Calculated properties

Formula; Space group; System; experiment; Theory; Volume per atom [Å3/atom]
TaVC₂; P-6m2, #187; -; -; PBEsol; 12
rock-salt NaCl; Fm-3m, #225; -; volume 22.19 Å³/atom (diffraction); PBEsol; 22
Sm-type elemental lithium; -; -; volume 21.06 Å³/atom (20 K, diffraction); PBEsol; 20
rock-salt magnesium telluride; -; -; MgTe (P63mc): volume 32.42 Å³/atom (diffraction); PBE+D3; 26
AuGa2; Fm-3m; -; volume 18.57 Å³/atom (diffraction); PBEsol; 19
Al3P2Sb; Imm2; -; -; LDA; 22
SrMg2Sb2; P-3m1; -2% biaxial strain in the (0001) plane; unstrained SrMg2Sb2 (P-3m1): volume 29.96 Å³/atom (diffraction); PET-OMat-S+D3(BJ) (machine-learned potential); 29
magnesium carbodiimide (MgCN₂); R-3m, #166; -; -; LDA; 11
BAl₂P₂As; P3m1, #156; -; -; PET-MAD-S 1.6 (machine-learned potential); 18
α-elemental tin; -; biaxially strained by +3% in the (001) plane; unstrained Sn (Fd-3m): volume 34.19 Å³/atom (diffraction); r2SCAN; 36
NaNCO; R3m; at 5 GPa; NaNCO (R3m) at ambient pressure: volume 13.93 Å³/atom (diffraction); PBEsol; 12
WAlN₂; P3m1, #156; -; -; PET-OMat-S (machine-learned potential); 11
K2ICl; P4/mmm; -; -; PET-OMAD-S (machine-learned potential); 37
BeCdSSe; P3m1; -2.25% biaxial strain in the (0001) plane; -; optB86b-vdW; 20
tetragonal BaCu₂S₂; -; -; BaCu2S2 (Pnma): volume 19.67 Å³/atom (diffraction); MACE-MPA-0 (machine-learned potential); 20
diamond-cubic germanium; Fd-3m, #227; -; volume 22.63 Å³/atom (298 K, diffraction); SCAN; 23